First-principles data

aluminum phosphate [P4₂/mnm] by DD-r2SCANH -> theoretical band-gap energy 10.65 eV; vs lab value: AlPO4 (phase not stated): optical gap = 8.1 eV
InTa2N2 [Amm2] by r2SCAN -> theoretical band-gap energy 0.00 eV
ScPS4 [P-1] by r2SCAN+rVV10 -> theoretical band-gap energy 1.99 eV
Ni1 Rh7 S12 [P1] by r2SCAN -> theoretical band-gap energy 0.00 eV
Al1 Ca3 Sb4 Sc1 [P2₁] by r2SCAN -> theoretical band-gap energy 0.50 eV
Cd5 Se1 Te4 [P3m1] by G0W0 with spin-orbit coupling -> theoretical band-gap energy 1.10 eV; vs lab value: Cd5 Se1 Te4 (alloy, F-43m): band gap = 1.43 eV (photoluminescence)
Mn2 Nb2 Si1 [C2/m] by r2SCAN -> theoretical band-gap energy 0.00 eV
Al2 Ga2 In2 Mn3 Te12 [Pmm2] by r2SCAN+rVV10 -> theoretical band-gap energy 0.66 eV
Mn2Co4Ga [Immm] by r2SCAN -> theoretical band-gap energy 0.00 eV
Fe1 O3 Rh1 [R3̄] by r2SCAN+U -> theoretical band-gap energy 1.22 eV
yttrium disulfide [P2₁/c] by r2SCAN+rVV10 -> theoretical band-gap energy 0.60 eV
K4PbO4 [P-1] by HSE06 -> theoretical band-gap energy 3.23 eV
Ag1 Bi2 O6 Sb1 [P2₁/c] by r2SCAN+rVV10 -> theoretical band-gap energy 2.88 eV
Nb1 O5 Sc2 [P1] by r2SCAN -> theoretical band-gap energy 0.97 eV
Al2 Ba2 Se5 [Pbca] by r2SCAN+rVV10 -> theoretical band-gap energy 2.92 eV
Ga1 O4 Ru1 [I4₁md] by r2SCANh -> theoretical band-gap energy 1.22 eV
Al3 Lu1 O6 [P2₁2₁2₁] by r2SCAN -> theoretical band-gap energy 5.99 eV
Te4 W1 Zr1 [Cm] by r2SCAN+rVV10 -> theoretical band-gap energy 0.00 eV
Li7 Mn20 O40 [Cm] by r2SCANh -> theoretical band-gap energy 1.57 eV
O5 Pd1 Te2 [C2/c] by HSE06+D3 -> theoretical band-gap energy 2.66 eV
Ag1 O1 Pt3 [Pm] by r2SCAN -> theoretical band-gap energy 0.00 eV
Ba2 Cu1 Te3 [Cmcm], NSP calculation by r2SCAN -> theoretical band-gap energy 0.00 eV
Hf2N2Se [Immm] by QSGW -> theoretical band-gap energy 3.84 eV
Au5 La3 Si2 [P2₁/m] by r2SCAN -> theoretical band-gap energy 0.00 eV